Calculated properties

compound	space group	system	functional	result	expt.
PdCrO2	R-3m	-	SCAN, Reuss's bound, as under hydrostatic pressure	bulk modulus 183 GPa	-
orpiment (arsenic(III) sulfide)	-	geometry from r2SCAN plus rVV10 nonlocal correlation	r²SCANh	calculated direct band gap 2.94 eV	As2S3 (phase not stated): smallest direct gap = 2.8 eV (single crystal, absorption)
rock-salt strontium sulfide	Fm-3m	-	DFT (LDA)	a 5.904 Å	a = 6.008 Å (NaCl type)
CaMg2Bi2	P-3m1	geometry from r2SCAN plus rVV10 nonlocal correlation	G0W0 from r²SCAN	calculated direct band gap 1.52 eV	-
Cs2CrO4	Pnma	-	r²SCAN+D3	calculated direct band gap 3.51 eV	-
TlTaS3	Pnma	using the r²SCAN-relaxed structure	G0W0 from PBE	calculated direct band gap 1.21 eV	optical gap = 0.78 eV (at an unstated temperature)
B1 calcium sulfide	-	-	rev-vdW-DF2	E_f -2.31 eV per atom	formation enthalpy = -482 kJ/mol (cubic)
KZn4(BO3)3	P2/c	-	DFT (r2SCAN)	cohesion energy 5.12 eV per atom	-
europium(II) fluoride (EuF2)	Fm-3m	-	BEEF-vdW	total magnetic moment per atom 2.33 μB/atom	-
body-centered cubic tungsten	-	-	SCAN	modulus of elasticity in shear (isotropic) 157 GPa; isotropic Young's modulus 407 GPa; orientation-averaged Poisson's ratio 0.294; elastic constant C11 570 GPa; elastic constant C12 210 GPa; elastic constant C13 210 GPa	shear modulus = 160.6 GPa (bcc), Young's modulus = 407 GPa (bcc, 298 K), Poisson's ratio = 0.28 (polycrystal, 295 K), C11 = 501 GPa (bcc), C12 = 198 GPa (bcc, single crystal, 298 K)
Hg3AsS4Cl	P63mc	on the r2SCAN structure	G0W0 from HSE06	calculated energy band gap 2.85 eV	optical gap = 2.41 eV (taken as an indirect gap, at room temperature, from a Tauc plot of absorption, on a single crystal)
LaRu4Sb12	Im-3	-	HSE06+D3	E_f -0.56 eV per atom	-